According to GGA-PBEsol, the (1 0 0) surface plane of baddeleyite-type TiO2 (4.7-Å-thick slab) has a conduction band minimum below the vacuum level of 5.23 eV. In the lab, TiO2 (rutile, P42/mnm) shows an electron affinity of 4 eV (single crystal, derived from Au barrier height, assuming effective mass 9 m0, Au Schottky barrier).

According to MACE-MPA-0 (machine-learned potential), the (11-20) surface of CoAg (space group R-3m) (6.7 Å film) has a specific surface energy of 0.98 J/m^2.

According to GGA-PBE, a neutral Al-on-Ru antisite in LaAlRu (space group Imma) (under +2.25% of biaxial strain in the (001) plane (on the ordered crystal's own axes), 24-atom cell) has an average nearest-neighbor outward relaxation at the defect site of 0.073 Å and a maximum host-atom displacement of 0.261 Å.

At the rSCAN level, the (11-20) surface plane of SnGe2SeTe2 (space group P3m1, #156) (4.2-Å-thick slab) shows an ionisation energy of 4.99 eV.

According to PBE+D3(BJ), a two-dimensional structure of H2CdO2 has a conduction band minimum below the vacuum level of 1.72 eV.

At the HSE level, AgBiO2 (space group R-3m, #166) shows a computed energy gap of 1.89 eV.

At the HSEsol level, WSTe (space group R3m, #160) shows a computed smallest valence-to-conduction band gap at the same k-point of 2.249 eV.

At the HSE06@PBE level, the (1 1 0) surface plane of CsBrF (space group I4/mmm, #139) (9.1-Å-thick slab) shows a conduction band minimum below the vacuum level of 2.70 eV.

At the PET-OMat-S (machine-learned potential) level, NbW3SeS3Te4 (space group Pm) (remark: doubtful: it includes the strain energy of another functional's geometry) shows a formation energy referenced to the Pm phases of NbW3Se4Te4 and NbW3S4Te4 of -3.719 meV atom⁻¹.

At the HSE level, a film with its surfaces parallel to the (11-20) planes of In2SbBi (film thickness ~7 Å, {110}-oriented with respect to the parent cubic axes, As in place of the outermost Bi) shows an ionisation energy of 5.01 eV.

At the GGA-PBEsol level, the (0 1 0) surface plane of SrCl2 (space group Pnnm, #58) (16.6-Å-thick slab) shows an ionisation energy of 7.54 eV.

At the GGA-PBEsol level, the neutral point defect N_i in rock salt GaN (32-site supercell, μ_Ga at the Ga-rich limit) (remark: doubtful: it includes the strain energy of another functional's geometry) shows an energy of formation of 3.46 eV.

At the GGA-PBEsol level, the (1 0 0) surface plane of Mn2FeSn (space group Ama2, #40) (4.2-Å-thick slab) shows a specific surface energy of 1.66 J/m^2.

At the DFT-LDA level, SnSi7Ge7C (space group R3m, #160) shows a cell volume per atom of 19.9 Å3/atom.

According to r2SCAN+D3(BJ), a two-dimensional structure of ZrSnS4 (space group P2/m, #10) (2-layer slab) has a conduction band minimum below the vacuum level of 6.33 eV.

According to GGA-PBE, ordered Sn0.5Ge0.5 (space group R-3m, #166) has a unit-cell edge length a of 4.390 Å, a c-axis lattice parameter of 21.50 Å, a volumetric mass density of 5.311 g cm⁻³, a nearest-neighbor distance averaged over all atoms of 2.595 Å and a closest contact distance among atoms other than hydrogen of 2.500 Å.

At the r2SCAN+rVV10 level, a neutral Nb vacancy (site 1 of 2) in TiTa3Nb2N6 (space group Pm) (24-atom cell) (remark: doubtful: the average over energy may be far from the value at the Fermi level itself, and can even change the other way) shows an electronic density of states near the Fermi level (within about 0.4 eV) of 0.295 states/eV per atom.

At the r2SCAN+rVV10 level, the (0 0 1) surface plane of rutile SnO2 (6.5-Å-thick slab) shows an ionisation energy of 7.25 eV. When SnO2 (rutile, P42/mnm) is measured, the ionisation energy is 8.5 eV.

According to GGA-PBEsol, the (11-20) surface plane of LiFeO2 (space group R-3m, #166) (5.6-Å-thick slab) has a vacuum work function of 4.39 eV.

According to RPBE, the (1 1 1) surface plane of CaF2-type NiSi2 (15.6-Å-thick slab) (remark: doubtful: it includes the strain energy of another functional's geometry) has a specific surface energy of 0.96 J/m^2.

According to r²SCAN, TiSi3C4 (space group Pmm2, #25) has a computed largest spacing between adjacent energy levels near the Fermi level of 1.622 eV and a computed electronic gap between occupied and empty levels of 1.622 eV.

At the PBE+D3 level, CuBi (space group P6_3/mmc, #194) shows a cell volume per atom of 21.5 Å3/atom.

At the GGA-PBE level, the (11-20) surface plane of hcp Al (7.1-Å-thick slab) (remark: doubtful) shows an electronic density of states near the Fermi level (within about 0.2 eV) of 0.509 states/eV per atom.

At the GGA-PBE level, the point defect Sn_In in InGaPAs (space group Pmm2, #25) (biaxial ε∥ = -1% on (001) ≡ {001}_tet, doping level 1/8) (remark: doubtful) shows a substitution energy of 0.99 eV.